Simulation summary

SSc₂Si (space group #63), Ge at the Si position, on 1 of 8 sublattice sites by r2SCAN -> unit-cell parameter a 3.815 Å, b 20.33 Å, c-axis length 3.706 Å, mean distance between the dopant and its 9 nearest neighbours 2.742 Å, per-atom volume change ΔV/V_0 0.386 %
Co₆GeV (space group #123), In at the Ge position, on 1 of 4 sublattice sites by r2SCAN (remark: doubtful) -> unit-cell parameter a 3.566 Å, c-axis length 7.334 Å, mean distance between the dopant and its 12 nearest neighbours 2.629 Å, per-atom volume change ΔV/V_0 2.313 %
Mn₃O₆W (space group #148) by HSE06 (remark: not the ground state) -> unit-cell parameter a 8.876 Å, c-axis length 10.51 Å [experimental value: a = 8.893, c = 10.478 Å (diffraction)]
Hf₂PdSi₂ (space group #127) by r2SCAN -> unit-cell parameter a 6.400 Å, c-axis length 3.997 Å